First-principles data

Formula	Symmetry	Case	Theory	Remark	Result	experiment
LiCuS4	Pna21	-	r2SCAN meta-GGA	-	formation enthalpy -0.42 eV per atom	-
orthorhombic Ga₄P₃SCl	Pca2₁, #29	-	HSE06 hybrid DFT	-	calculated Eg^dir 2.76 eV	-
orthorhombic KCaICl₂	Cmcm, #63	-	r2SCAN meta-GGA	-	ε_elec from r2SCAN 2.89	-
monoclinic BaSiN₂	C2/c, #15	-	r2SCAN meta-GGA	without LO-TO splitting	highest-frequency Γ mode without LO–TO splitting 923 1/cm	-
tetragonal CsCuF₄	P4/mmm, #123	-	r2SCAN+rVV10	-	magnetic moment per atom 0.00 μB per atom	-
rhombohedral InAlSi₂Te₆	R3, #146	-	r2SCAN+rVV10	-	electron density-of-states effective mass 1.70 m0; minimum directional electron effective mass 0.30 m0; electron effective mass in the heaviest direction 3.92 m0; splitting between the lowest and next conduction bands at the conduction band minimum 0.72 eV; DOS effective mass md* for holes 2.85 m0; hole effective mass in the lightest direction 0.39 m0	-
triclinic AgIn₂Te₃I	P1, #1	-	HSE06 hybrid DFT	-	calculated E_gap 1.64 eV	-
monoclinic Rb₂Ca₂Si₃O₉	Pc, #7	-	r2SCAN meta-GGA	-	dh 2.0 pC/N; largest shear component of the piezoelectric tensor dij 10.7 pC/N; largest squared coupling factor of the thickness-shear mode 3.9 %	-
rhombohedral MgGa₂N₂	R3̄m, #166	-	PBE0	-	mean atomic volume 11.6 Å³ per atom	-
Y4Ga2Te3	P-3m1	-	r2SCAN+rVV10	-	calculated density 6.19 g/cm3; decomposition energy (negative if stable) 29 meV atom⁻¹; cohesive energy per atom 4.78 eV per atom; total DOS at the Fermi energy 0.34 per eV per atom	-
ThGeH	Cmcm	-	r2SCAN meta-GGA	-	mean atomic volume 17.3 Å³ per atom	-
orthorhombic Y₂Ni₂Sn	Immm, #71	-	phonons alone in r2SCAN, at 300 K	-	electron λ_mfp(300 K) 4.7 nm	-
cubic K₂SnSeO₆	Fm3̄m, #225	temperature: 300	PET-OMat, anharmonic (SCPH), on a structure that the potential relaxed and DFT didn't	-	lowest static mode wavenumber in the superlattice at room temperature from SCPH using a machine-learned force field 74 1/cm; static ω of the softest cell-doubling phonon (T = 300 K, SCPH, ML potential) 87 1/cm; σ^A(300 K) from SCPH using an ML potential 0.37; vibrational free energy at room temperature from SCPH with a machine-learned potential 11.6 meV atom⁻¹; temperature above which the structure is dynamically stable by SCPH with a machine-learning interatomic potential 0.0 K	-
orthorhombic HoPd₅Ge₃	Amm2, #38	-	r2SCAN meta-GGA	-	calculated density 10.29 g/cm3; decomposition energy (negative if stable) 70 meV atom⁻¹; total DOS at the Fermi energy 0.45 per eV per atom	-
monoclinic Cu₂CdB₂O₆	P2₁/c, #14	-	r2SCAN meta-GGA	-	magnetic moment per atom 0.00 μB per atom	-
hexagonal YbH₂	P6̄2m, #189	-	PBEsol, fully quasi-harmonic	-	fully quasi-harmonic average linear thermal expansivity at room temperature using the PBEsol functional 13.8 ppm/K	-
tetragonal YHgBi	P4/nmm, #129	-	r2SCAN+rVV10	-	magnetic moment per atom 0.00 μB per atom	-
RePt6Cu2	P-3m1	-	r2SCAN+rVV10	-	mean absorption cross section per unit volume of a small sphere in water at wavelengths from 700 to 1350 nm 2.4 μm² per μm³; mean absorption cross section per unit volume of a small sphere in water at wavelengths from 400 to 700 nm 12.1 μm² per μm³	-
tetragonal Ra₂IrH₄	I4/mmm, #139	-	r2SCAN meta-GGA	-	calculated density 7.84 g/cm3; decomposition energy (negative if stable) -20 meV atom⁻¹; cohesive energy per atom 3.34 eV per atom; total DOS at the Fermi energy 0.25 per eV per atom	-
monoclinic RbTe₄	P2₁/c, #14	-	r2SCAN+rVV10	-	calculated density 5.28 g/cm3; decomposition energy (negative if stable) 20 meV atom⁻¹; cohesive energy per atom 2.60 eV per atom	-
orthorhombic Cu₃VSe₄	Pmn2₁, #31	-	r2SCAN meta-GGA	without LO-TO splitting	highest-frequency Γ mode without LO–TO splitting 370 1/cm	Cu3VSe4 (P-43m): highest zone-centre phonon 343.3 cm⁻¹ (nanostructure, Raman)
orthorhombic ScNiAl₄	Cmcm, #63	-	r2SCAN meta-GGA	-	formation enthalpy -0.53 eV per atom	-
monoclinic Cs₂Ge₂Se₅	C2/c, #15	temperature: 300	Boltzmann equation in PET-MAD, on a structure that the potential relaxed and DFT didn't	-	wave-like tunneling fraction of κL at room temperature from the Boltzmann transport equation with a machine learning potential 55 %; 4ph share of the total scattering rate of heat-carrying phonons at room temperature (phonon BTE with an ML potential) 16 %; mean free path above which phonons carry half of the heat at room temperature (Boltzmann transport, machine-learned potential) 7.4 nm	-
TiPN3	Amm2	-	r2SCAN meta-GGA	-	dh 1.0 pC/N; lowest principal piezoelectric d coefficient (E ∥ polar axis) -2.8 pC/N; largest shear component of the piezoelectric tensor dij 33.3 pC/N; largest squared coupling factor of the thickness-shear mode 13.5 %	-
Ni5Be2H2	I-4m2	-	r2SCAN meta-GGA	-	calculated density 7.19 g/cm3; decomposition energy (negative if stable) 39 meV atom⁻¹; cohesive energy per atom 4.12 eV per atom; total DOS at the Fermi energy 0.35 per eV per atom	-
tetragonal Li₂CuAlAs₂	P4̄m2, #115	gap: HSE06, wavelength: 589, thickness: 500	r2SCAN with independent particles and HSE06's gap, where absorption reaches 1 per μm	by direct transitions alone, 0.20 eV above the indirect gap	absorption onset (α = 1 μm⁻¹) 1.44 eV	-
orthorhombic Mo₂O₆·H₂O	Cmc2₁, #36	-	r2SCAN+rVV10	without LO-TO splitting	highest-frequency Γ mode without LO–TO splitting 3506 1/cm	-
tetragonal Li₄Pt₄BeB	P4/m, #83	-	r2SCAN meta-GGA	-	mean atomic volume 13.7 Å³ per atom	-
orthorhombic CdAs₂	Pna2₁, #33	-	r2SCAN+D4	-	formation enthalpy -0.13 eV per atom	CdAs2 (tetragonal, I4122): formation enthalpy -17.5 kJ/mol (298 K)
trigonal ScZr₂NbGa₂	P3̄m1, #164	-	r2SCAN meta-GGA	-	magnetic moment per atom 0.00 μB per atom	-
rhombohedral Sr₂RuIr₃	R3̄m, #166	-	r2SCAN meta-GGA	-	formation enthalpy -0.18 eV per atom	-
Li2HgOBr2	Cmc21	-	r2SCAN meta-GGA	-	high-frequency dielectric constant 3.51	-